First-principles data

Task: estimate the MACE-MPA-0 (machine-learned potential) result for Pt2Au3 (R-3m) (+2% biaxial strain in the (0001) plane, other dimensions held) (remark: without LO-TO splitting).
Answer: top optical phonon 127 cm⁻¹

Task: estimate the PBEsol result for Zn5S3Te2 (Imm2).
Answer: bulk modulus 64 GPa

Task: estimate the r2SCAN+rVV10 result for Ag2ZnSiTe4 (No. 121).
Answer: calculated band gap 0.49 eV

Q: What does PET-OMAD-S (machine-learned potential) give for ZrCu2In (No. 225) (P = 8 GPa)?
A: The volume is 15.0 Å³ per atom.
In experiments on ZrCu2In (Fm-3m) at ambient pressure, the volume is 16.15 Å³/atom (diffraction).

Task: estimate the MACE-MPA-0 (machine-learned potential) result for Ir2CuZn (No. 99) ([100] axis strained uniaxially by +1.5%).
Answer: energy relative to the unstrained cell 2.584 meV/atom and uniaxial stress, positive in tension 3.902 GPa

Task: estimate the r²SCAN result for Ti3Mo3C4N2 (P4mm) (on the lattice of Ti3Ta3C4N2).
Answer: density of states within about 0.4 eV of the Fermi level 0.491 states/eV per atom

Q: What does LAK give for GaBNP (No. 156) (under biaxial strain of -3.6% in the (0001) plane, other dimensions fixed)?
A: The mean electron mass is 0.25 electron masses.

Task: estimate the r2SCAN+D3(BJ)-ATM result for GaAl2B2N5 (No. 8).
Answer: lowest optical phonon at the zone centre (negative if imaginary) 182.2 cm⁻¹, mean electronic relative permittivity 4.754 and long-wavelength refractive index (mean over directions) 2.180

Task: estimate the PET-MAD-S 1.6 (machine-learned potential) result for ordered Cd0.5Hg0.5Sn0.5Ge0.5As2 (No. 82).
Answer: bulk modulus 59 GPa

Task: estimate the r²SCAN result for rhombohedral LaAlO3 (No. 167).
Answer: static permittivity 26.9
Experimentally, it has a static permittivity of 24.1 (single crystal, K11 and K33 about equal, at 145 GHz).

Q: What does HSEsol give for CuCdAs (No. 186)?
A: The density of states within about 0.2 eV of the Fermi level is 0.031 states/eV per atom, the shear modulus (Hill average) is 24.11 GPa, the Young's modulus (Hill average) is 65.00 GPa, the elastic constant C11 is 134.1 GPa, the elastic constant C12 is 59.45 GPa and the elastic constant C13 is 39.41 GPa.

Task: estimate the r²SCAN result for rock-salt BaO (Fm-3m) (+4.5% shear strain between [001] and [110]).
Answer: lowest optical phonon at the zone centre (negative if imaginary) 101.8 cm⁻¹

Task: estimate the HSE06 result for BaGeP (No. 187).
Answer: energy of formation -0.59 eV per atom

Task: estimate the PBEsol+D4 result for AgBiF4 (No. 123).
Answer: elastic constant C33 107.1 GPa, elastic constant C44 16.38 GPa, Poisson's ratio (Hill average) 0.362, longitudinal speed of sound in a polycrystal 3.983 km/s, transverse speed of sound in a polycrystal 1.850 km/s and elastic Debye temperature 252.6 K

Q: What does r²SCAN give for Ca2PdNiZn (No. 44) (biaxial ε∥ = -1.5%, (001) plane)?
A: The lattice constant a is 4.120 Å, the lattice constant b is 8.610 Å, the lattice constant c is 5.574 Å, the density is 5.218 g/cm³, the mean distance to the nearest neighbour is 2.669 Å and the shortest distance from Pd to its first shell of neighbours is 2.596 Å.

Task: estimate the PET-MAD-S 1.6 (machine-learned potential) result for YSc3C2 (R-3m).
Answer: energy of mixing from Y2C and Sc2C in the R-3m structure 13.01 meV/atom